Computed values

Calculations on CoGe(BO3)2 [R-3] with PBE+U (remark: the magnetic order is undecided) yield a largest atom-resolved magnetic moment of 2.63 Bohr magnetons, a saturation magnetisation μ_0M_s of 0.00 T and a magnetic energy difference ΔE = E_other − EFM (lowest-energy other order) of 0.0 meV per magnetic atom. Calculations on Cs3MoO3 [C2/m, no. 12] with r2SCAN yield a formation energy of -1.5 eV/atom. With r²SCAN+rVV10, we obtain for PbSnO2 [P4/nmm] a formation energy of -1.3 eV/atom. With r²SCAN+rVV10, we obtain for CsCu(OH)3 [Cmcm] a magnetic moment of 0.0 μ_B/atom. Calculations on Na5SbO5 [C2/m, no. 12] with HSE06 yield a calculated Eg^dir of 3.63 eV. With r²SCAN+rVV10, we obtain for Sr2Ni2GeP [Pnma, no. 62] (remark: the magnetic order is undecided) a magnetic moment of 0.1 μ_B/atom. With r²SCAN+rVV10, we obtain for Hf8B3Te6 [R-3m, no. 166] (remark: the magnetic order is undecided) a magnetic moment of 0.1 μ_B/atom. With rev-vdW-DF2, we obtain for LiCN [P4/nmm, no. 129] a cell volume per atom of 13 A^3/atom. Measurements on LiCN (Pnma) find a volume of 17.69 Å³/atom (diffraction). With r2SCAN, we obtain for Sr3SCl4 [P63mc] a magnetic moment of 0.0 μ_B/atom. Calculations on NbSeI [R3m, no. 160] with r²SCAN+rVV10 yield a mass density of 6.23 g cm⁻³, an E_hull (compound itself excluded from the hull) of -27 meV atom⁻¹ and an atomisation energy per atom of 4.56 eV/atom. With r²SCAN+rVV10, we obtain for CuMo3Se4 [P-1, no. 2] a calculated bandgap of 0.0 eV. With PBE, we obtain for Mg2As2O5 [C2/c, no. 15] a formation energy of -1.9 eV/atom.